How well do first-principles methods describe Aurivillius-phase BaBi2Nb2O9?

Lattice constant a
- lab: 3.939 Å (Aurivillius, tetragonal)
- calculated, r2SCAN+D3(BJ): 3.936 Å

Lattice constant c
- lab: 25.638 Å (tetragonal Aurivillius (n=2), ceramic, 300 K, powder XRD)
- lab: 25.6 Å
- calculated, r2SCAN+D3(BJ): 24.48 Å

Band gap
- lab: 3.3 eV (powder, UV-visible absorption edge)
- lab: 3.2 eV (powder, UV-visible absorption)
- calculated, DD-RSH-CAM: 3.59 eV
- calculated, GW (G0W0@r2SCAN): 2.93 eV
- calculated, TASK: 2.31 eV
- calculated, DD-r2SCANH with spin-orbit coupling: 3.15 eV
- calculated, HSE06 hybrid DFT: 2.84 eV
- calculated, vdW-DF: 1.46 eV
- calculated, r2SCAN+rVV10: 1.92 eV
- calculated, rev-vdW-DF2: 1.52 eV
- calculated, r2SCAN meta-GGA: 1.90 eV
- calculated, WC: 1.48 eV
- calculated, DFT-LDA: 1.46 eV
- calculated, r2SCAN+D3(BJ): 1.91 eV
- calculated, HSE06+D3(BJ): 2.84 eV
- calculated, G0W0 with spin-orbit coupling: 2.93 eV